DFT results

Q: What does SevenNet-0 (machine-learned potential) give for tetragonal Al₂Co₃Nb (space group P4/mmm, no. 123) (at 5 GPa) (remark: without LO-TO splitting)?
A: The top optical phonon is 365 cm⁻¹.

Q: What does r2SCAN+D3(BJ) give for monoclinic Sc₂Cu₂STe₃ (space group C2, no. 5) (biaxial ε∥ = +1%, (100) plane)?
A: The energy relative to the unstrained cell is 1.373 meV/atom and the mean in-plane stress, positive in tension is 0.953 GPa.

Task: estimate the LDA (VWN) result for tetragonal AuV (space group P4/nmm, no. 129) (at 16 GPa).
Answer: net moment 0.00 μB per atom

Q: What does DD-r2SCANH give for orthorhombic PtSr₂O₄ (space group Cmmm, no. 65)?
A: The calculated band gap is 3.53 eV.

Q: What does r²SCAN give for Ag2InGaSeTe3 (space group P1)?
A: The volume is 30.8 Å³ per atom.

Task: estimate the r²SCAN result for tetragonal In₂AuPd (space group P4/mmm, no. 123) (same cell size and shape as PdNiIn₂).
Answer: density of states within about 0.2 eV of the Fermi level 0.235 states/eV per atom, mean Fermi velocity 11.66 10⁵ m/s, Drude plasma energy (mean over directions) 8.034 eV, Drude plasma energy (in the basal plane) 8.108 eV, Drude plasma energy (along c) 7.882 eV and resistivity times mean free path, ρλ (mean over directions) 10.48 10⁻¹⁶ Ω m²

Task: estimate the r²SCAN result for tetragonal AlB₂N₃ (space group I-4m2, no. 119) (+2.25% equibiaxial strain in (110), other strain components zero).
Answer: energy relative to the unstrained cell 15.88 meV/atom and mean in-plane stress, positive in tension 15.45 GPa

Q: What does LDA give for trigonal Sc₂Sn₂Se₅ (space group P-3m1, no. 164)?
A: The density of states within about 0.2 eV of the Fermi level is 0.092 states/eV per atom.

Task: estimate the WC result for orthorhombic Al₄AuPt₅Ca₂ (space group Cmmm, no. 65) (remark: doubtful).
Answer: density of states within about 0.4 eV of the Fermi level 0.311 states/eV per atom

Q: What does PET-OMat-S (machine-learned potential) give for Au2Ga2Sn (space group P-3m1) (remark: without LO-TO splitting)?
A: The top optical phonon is 144 cm⁻¹.

Task: estimate the r²SCAN result for tetragonal Ru₂Nb₃Hf (space group P4/mmm, no. 123).
Answer: density of states within about 0.4 eV of the Fermi level 0.923 states/eV per atom, highest zone-centre vibration of the computed cell 225.1 cm⁻¹ and energy of mixing from Hf2Ru and Nb2Ru in the P4/mmm structure 109.4 meV/atom

Q: What does WC give for tetragonal AlGaRb₂O₄ (space group I-4, no. 82)?
A: The calculated band gap is 3.56 eV.

Q: What does revTPSS give for orthorhombic NbTaLi₂O₆ (space group Amm2, no. 38) (biaxial ε∥ = -0.5%, (001) plane)?
A: The calculated band gap is 3.27 eV.

Q: What does WC give for YZrSb (space group P4/nmm) (remark: doubtful: it includes the strain energy of another functional's geometry)?
A: The energy of formation is -0.89 eV per atom.

Experiment gives unstrained CdF2 (Fm-3m) a thermal conductivity of 4.4 W/(m K) (300 K, steady-state longitudinal heat flow).
Q: What does PBEsol give for fluorite CdF₂ (-2.25% uniaxial strain parallel to [111]) (remark: doubtful: two programs disagree under PBEsol)?
A: The mean lattice thermal conductivity at 300 K is 3.821 W/(m K), the lattice thermal conductivity across the c axis at 300 K is 3.679 W/(m K), the lattice thermal conductivity along the c axis at 300 K is 4.105 W/(m K) and the mean lattice thermal conductivity at 300 K with a single isotope of each element is 3.830 W/(m K).

Q: What does PBEsol+U give for La2NbVO8 (space group I-4m2) (remark: doubtful: it includes the strain energy of another functional's geometry)?
A: The energy of mixing from LaVO4 and LaNbO4 in the I41/amd structure is 3.268 meV/atom.

Q: What does PET-OMAD-S (machine-learned potential) give for orthorhombic PdTa₂Si₂ (space group Immm, no. 71)?
A: The volume is 14.9 Å³ per atom.

Task: estimate the PET-OMat-S (machine-learned potential) result for hexagonal SnRh₃CaGe (space group P-6m2, no. 187).
Answer: volume 19.0 Å³ per atom

Q: What does HSE06 give for NaK2I3 (space group I4/mmm) (remark: doubtful: it includes the strain energy of another functional's geometry)?
A: The energy of formation is -1.59 eV per atom.

Task: estimate the PBEsol result for Rb2SCl4I2 (space group I4/mmm) (remark: doubtful).
Answer: mean electron mass 0.12 electron masses

Q: What does rev-vdW-DF2 give for Sc5AgSe8 (space group F-43m)?
A: The calculated band gap is 1.20 eV.

Q: What does r2SCAN+D3(BJ) give for monoclinic P₂Se (space group P2₁/m, no. 11) (biaxial ε∥ = -1.5%, (001) plane) (remark: without LO-TO splitting)?
A: The top optical phonon is 472 cm⁻¹.

Q: What does PBEsol give for MoPt2-type Pt₂V (space group Immm, no. 71) (+2% equibiaxial strain in (001), other strain components zero)?
A: The density of states within about 0.2 eV of the Fermi level is 0.735 states/eV per atom, the mean Fermi velocity is 4.390 10⁵ m/s, the energy relative to the unstrained cell is 22.12 meV/atom and the mean in-plane stress, positive in tension is 11.75 GPa.

Q: What does PBEsol give for tetragonal KCsSe (space group P4₂/mmc, no. 131)?
A: The mean electron mass is 0.33 electron masses.